DFT results

- rocksalt KBr: DFT (r2SCAN) shear modulus (Hill average) 8.65 GPa, Young's modulus (Hill average) 22.01 GPa, elastic constant C11 39.14 GPa, elastic constant C12 4.57 GPa, elastic constant C44 5.23 GPa [measured: shear modulus 7.2 GPa (rocksalt), Young's modulus 27 GPa, C11 33.3 GPa (single crystal, 298 K), C12 5.8 GPa (NaCl type, single crystal, 298 K, adiabatic), C44 5 GPa (NaCl type, single crystal)]
- face-centered cubic Cu: PET-OMAD-S (machine-learned potential) shear modulus (Hill average) 51.66 GPa, Young's modulus (Hill average) 139.2 GPa, elastic constant C11 185.4 GPa, elastic constant C12 135.5 GPa, elastic constant C44 83.79 GPa [measured: shear modulus 45.5 GPa (polycrystal, 293 K), Young's modulus 117 GPa (bulk material), C11 168.3 GPa (single crystal, 298 K), C12 121 GPa (fcc, single crystal), C44 75.3 GPa (fcc)]
- AgCu3Co2Sn2 [Amm2]: MACE-MPA-0 (machine-learned potential) shear modulus (Hill average) 38.65 GPa, Young's modulus (Hill average) 103.9 GPa, Poisson's ratio (Hill average) 0.344, longitudinal speed of sound in a polycrystal 4.181 km/s, transverse speed of sound in a polycrystal 2.039 km/s, elastic Debye temperature 279.0 K
- MnCoC2O6 [R-3, #148]: PET-OMat-S (machine-learned potential) (remark: not the ground state) shear modulus (Hill average) 50.50 GPa, Young's modulus (Hill average) 130.6 GPa, elastic constant C11 215.1 GPa, elastic constant C12 81.22 GPa, elastic constant C13 65.58 GPa, elastic constant C33 127.3 GPa
- fcc Au: CHGNet 0.3.0 (machine-learned potential) shear modulus (Hill average) 7.72 GPa, Young's modulus (Hill average) 22.63 GPa, elastic constant C11 115.3 GPa, elastic constant C12 103.4 GPa, elastic constant C44 9.18 GPa, Poisson's ratio (Hill average) 0.465 [measured: shear modulus 27 GPa (approximate value), Young's modulus 78 GPa (293 K), C11 186 GPa (fcc, single crystal, 298 K), C12 157 GPa (fcc), C44 41.95 GPa (fcc, single crystal, 300 K), Poisson's ratio 0.42 (hard drawn)]
- Al [Fm-3m]: PET-OMAD-S (machine-learned potential) shear modulus (Hill average) 37.13 GPa, Young's modulus (Hill average) 96.71 GPa, elastic constant C11 122.4 GPa, elastic constant C12 61.16 GPa, elastic constant C44 42.25 GPa [measured: shear modulus 26 GPa (typical value), Young's modulus 71 GPa (face-centered cubic), C11 108.2 GPa (single crystal, 293 K, isothermal), C12 62.2 GPa (cubic, single crystal), C44 28.3 GPa (fcc, single crystal)]
- fluorite TiO2: DFT (PBEsol) shear modulus (Hill average) 87.44 GPa, Young's modulus (Hill average) 236.8 GPa, energy relative to the C2/m structure 253.2 meV/atom, Poisson's ratio (Hill average) 0.354 [measured: TiO2 (P42/mnm): Young's modulus 284.2 GPa (density 4250 kg/m3, read from graph), Poisson's ratio 0.28 (296 K, purity 99.6%, sample density 4.01 g/cm3); TiO2 (rutile, P42/mnm): shear modulus 109.48 GPa (single crystal, 298 K, Hill average from single-crystal constants, Brillouin scattering)]
- In2BP2As [Imm2, #44]: DFT-LDA shear modulus (Hill average) 47.06 GPa, Young's modulus (Hill average) 119.3 GPa, Poisson's ratio (Hill average) 0.267, Vickers hardness (empirical estimate) 7.106 GPa, longitudinal speed of sound in a polycrystal 5.369 km/s
- MoTi [Pm-3m]: PET-OMAD-S (machine-learned potential) shear modulus (Hill average) 17.51 GPa, Young's modulus (Hill average) 50.70 GPa, elastic constant C11 211.4 GPa, elastic constant C12 135.7 GPa, elastic constant C44 9.84 GPa, Poisson's ratio (Hill average) 0.448
- CoAu2Ag [Pmm2, #25]: MACE-MPA-0 (machine-learned potential) shear modulus (Hill average) 28.41 GPa, Young's modulus (Hill average) 79.23 GPa, Poisson's ratio (Hill average) 0.394, longitudinal speed of sound in a polycrystal 3.402 km/s, transverse speed of sound in a polycrystal 1.421 km/s, elastic Debye temperature 187.8 K
- CuPt-ordered Ga0.5Al0.5As [R3m, #160]: DFT-LDA shear modulus (Hill average) 44.22 GPa, Young's modulus (Hill average) 110.6 GPa
- TiMoCo4 [F-43m, #216]: EAM (force field) shear modulus (Hill average) 68.24 GPa, Young's modulus (Hill average) 180.0 GPa, elastic constant C11 236.6 GPa, elastic constant C12 130.4 GPa, elastic constant C44 80.70 GPa
- CsYAl8 [C2/m, #12]: PET-OMAD-S (machine-learned potential) shear modulus (Hill average) 26.37 GPa, Young's modulus (Hill average) 68.07 GPa
- ScBi2FeO6 [R3, #146]: PET-OMat-S (machine-learned potential) shear modulus (Hill average) 48.29 GPa, Young's modulus (Hill average) 125.3 GPa, elastic constant C11 206.1 GPa, elastic constant C12 105.3 GPa, elastic constant C13 50.49 GPa, elastic constant C33 141.5 GPa
- HfVN2 [P-6m2]: SevenNet-0 (machine-learned potential) shear modulus (Hill average) 84.64 GPa, Young's modulus (Hill average) 228.6 GPa, elastic constant C11 358.7 GPa, elastic constant C12 179.2 GPa, elastic constant C13 179.1 GPa, elastic constant C33 530.4 GPa
- Hf5NbC6 [C2/m]: MACE-MPA-0 (machine-learned potential) shear modulus (Hill average) 202.5 GPa, Young's modulus (Hill average) 493.6 GPa, Poisson's ratio (Hill average) 0.219, longitudinal speed of sound in a polycrystal 6.892 km/s, transverse speed of sound in a polycrystal 4.134 km/s, elastic Debye temperature 589.0 K
- YHfCoNi [Pmc21]: SevenNet-0 (machine-learned potential) shear modulus (Hill average) 20.61 GPa, Young's modulus (Hill average) 58.24 GPa
- NiO [R-3m, #166]: DFT-LDA shear modulus (Hill average) 75.63 GPa, Young's modulus (Hill average) 206.3 GPa, elastic constant C11 353.5 GPa, elastic constant C12 194.7 GPa, elastic constant C13 218.3 GPa, elastic constant C33 309.3 GPa [measured: shear modulus 89.5 GPa (trigonal, single crystal, 300 K, Hill average from single-crystal constants, ultrasonic pulse), Young's modulus 231.9 GPa (single crystal, 298 K, Voigt-Reuss-Hill average of measured pseudocubic elastic constants)]
- HfCrN2 [P4/mmm, #123]: PET-OMat-S (machine-learned potential) shear modulus (Hill average) 127.5 GPa, Young's modulus (Hill average) 320.3 GPa, elastic constant C11 399.5 GPa, elastic constant C12 147.5 GPa, elastic constant C13 105.2 GPa, elastic constant C33 456.9 GPa
- CdHgSSe [Pmm2, #25]: DFT (r2SCAN) shear modulus (Hill average) 14.71 GPa, Young's modulus (Hill average) 40.52 GPa, Poisson's ratio (Hill average) 0.377, longitudinal speed of sound in a polycrystal 3.405 km/s, transverse speed of sound in a polycrystal 1.513 km/s
- Li2Cu2SeTe [P4mm, #99]: DFT (PBEsol) shear modulus (Hill average) 20.67 GPa, Young's modulus (Hill average) 54.39 GPa, elastic constant C11 110.3 GPa, elastic constant C12 7.65 GPa, elastic constant C13 33.83 GPa
- In3P2As [C222, #21]: PET-MAD-S 1.6 (machine-learned potential) shear modulus (Hill average) 27.67 GPa, Young's modulus (Hill average) 72.19 GPa, Poisson's ratio (Hill average) 0.304, Vickers hardness (empirical estimate) 4.179 GPa, longitudinal speed of sound in a polycrystal 4.432 km/s, transverse speed of sound in a polycrystal 2.351 km/s
- MgTiO3 [R3m]: rigid-ion Morse (force field) (remark: doubtful: the cell is unstable against strain in DFT) shear modulus (Hill average) 31.32 GPa, Young's modulus (Hill average) 87.46 GPa, elastic constant C11 273.9 GPa, elastic constant C12 102.2 GPa, elastic constant C13 60.87 GPa, elastic constant C33 270.1 GPa
- InGaAlP3 [P3m1]: PET-OMat-S (machine-learned potential) shear modulus (Hill average) 40.02 GPa, Young's modulus (Hill average) 101.1 GPa, elastic constant C11 129.9 GPa, elastic constant C12 43.78 GPa, elastic constant C13 36.61 GPa, elastic constant C33 145.4 GPa
- MgZnSi2O6 [R3, #146]: DFT (PBEsol) shear modulus (Hill average) 102.3 GPa, Young's modulus (Hill average) 262.6 GPa, elastic constant C11 434.6 GPa, elastic constant C12 153.7 GPa, elastic constant C13 86.50 GPa
- ordered Hf0.5Zr0.5O2 [P2_1/m, #11]: DFT (PBEsol) shear modulus (Hill average) 72.26 GPa, Young's modulus (Hill average) 193.0 GPa, Poisson's ratio (Hill average) 0.336, longitudinal speed of sound in a polycrystal 5.901 km/s, transverse speed of sound in a polycrystal 2.936 km/s
- Pt3CuAl4 [R3, #146]: PET-OMat-S (machine-learned potential) shear modulus (Hill average) 58.71 GPa, Young's modulus (Hill average) 157.6 GPa, elastic constant C11 254.3 GPa, elastic constant C12 125.6 GPa, elastic constant C13 126.8 GPa, elastic constant C33 232.3 GPa
- PtPdGeSi [P2_1/m, #11]: MACE-MPA-0 (machine-learned potential) shear modulus (Hill average) 54.33 GPa, Young's modulus (Hill average) 144.4 GPa
- Cd2MgSe3 [P3m1, #156]: PET-OMAD-S (machine-learned potential) shear modulus (Hill average) 13.48 GPa, Young's modulus (Hill average) 37.06 GPa, elastic constant C11 72.01 GPa, elastic constant C12 40.86 GPa, elastic constant C13 35.87 GPa, elastic constant C33 74.37 GPa
- HgInGaTe4 [Ama2, #40]: PET-MAD-S 1.6+D3(BJ) (machine-learned potential) shear modulus (Hill average) 14.59 GPa, Young's modulus (Hill average) 37.56 GPa, highest zone-centre vibration of the computed cell 206.9 cm⁻¹, energy relative to the I-4 order 33.01 meV/atom
- HgCdTe2 [R3m]: DFT (r2SCAN) shear modulus (Hill average) 13.87 GPa, Young's modulus (Hill average) 37.32 GPa, elastic constant C11 63.14 GPa, elastic constant C12 31.09 GPa, elastic constant C13 26.71 GPa
- Ba2AlTaO6 [Fm-3m, #225], R-3 starting geometry: DFT (PBEsol) shear modulus (Hill average) 104.6 GPa, Young's modulus (Hill average) 261.9 GPa, elastic constant C11 275.1 GPa, elastic constant C12 126.1 GPa, elastic constant C44 131.4 GPa